crystal  space group  system  lab value  theory  remark  result
Mo1 Nb1 S6 W1  P1, triclinic  -  -  PBE+D3(BJ)  -  formation energy per atom -1.06 eV atom⁻¹
Ge2 Hf1 Pt1  Pmn2₁, orthorhombic  -  -  MACE-MPA-0 (machine-learned potential)  -  formation energy per atom -0.49 eV atom⁻¹
L10 PdZn  P4/mmm, tetragonal  (101) slab, film 4.4 angstroms in thickness  -  r2SCAN  doubtful: it includes the strain energy of another functional's geometry  surface energy 1.34 J/m2
Fe2PtNi9  P-3m1  -  -  SevenNet-0 (machine-learned potential)  -  formation energy per atom -0.02 eV atom⁻¹
Ga1 In1 P1 Sb1  R3m, rhombohedral  -  -  PBEsol  -  lattice parameter along the a axis 4.214 Å; lattice parameter c 21.12 Å
Mo2 W1  P-3m1, trigonal  (0001) slab, film 8.2 angstroms in thickness  -  MACE-MPA-0 (machine-learned potential)  -  surface energy 3.33 J/m2
Cu2 Sb2 Sr1  P4/nmm, tetragonal  -  a = 4.516, c = 10.901 Å (CaBe2Ge2-type tetragonal, 300 K, powder XRD)  PBE  -  lattice parameter along the a axis 4.594 Å; lattice parameter c 10.89 Å
PbSiGe2  P3m1  -  -  LDA  -  DOS within ~0.2 eV of E_F 0.164 states/eV per atom
Al3 As4 Ga3 Sb2  Cm, monoclinic  (010) slab, film 6.3 angstroms in thickness  -  SevenNet-0 (machine-learned potential)  -  surface energy 0.60 J/m2
Ge2 S1 Se3 Sn2  Pm, monoclinic  isolated sheet, 1L  -  HSE06  -  calculated band-gap energy 1.37 eV
Hf3Se5S  P31m  -  -  r²SCAN+D3(BJ)  -  formation energy per atom -1.62 eV atom⁻¹
Nowotny–Juza lithium zinc nitride  -  (110) slab, film 5.2 angstroms in thickness  -  PBE+D3(BJ)  -  conduction band minimum below the vacuum level 3.31 eV
Zr3RhCu2  Cmmm  (100) surface, 6.8 Å film  -  PBEsol  -  surface energy 1.83 J/m2
Al2 Ga1 In1 N4  Pm, monoclinic  -  -  PBE  -  G_VRH 92.54 GPa; VRH Young's modulus 234.2 GPa; mixing enthalpy with respect to Pm In₃GaN₄ and Pm Al₃GaN₄ 35.97 meV per atom; Voigt-Reuss-Hill Poisson ratio ν_VRH 0.265; empirically estimated Vickers hardness 13.97 GPa; longitudinal sound speed in the polycrystalline material 7.589 km/s
AuIn4  I4/mmm  neutral Au vacancy, 25-atom cell, In-rich  -  PBEsol  -  energy of formation -0.15 eV
Nb2 Ta3  C2/m, monoclinic  (001) slab, film 5.1 angstroms in thickness  -  r²SCAN+rVV10  -  DOS within ~0.2 eV of E_F 0.957 states/eV per atom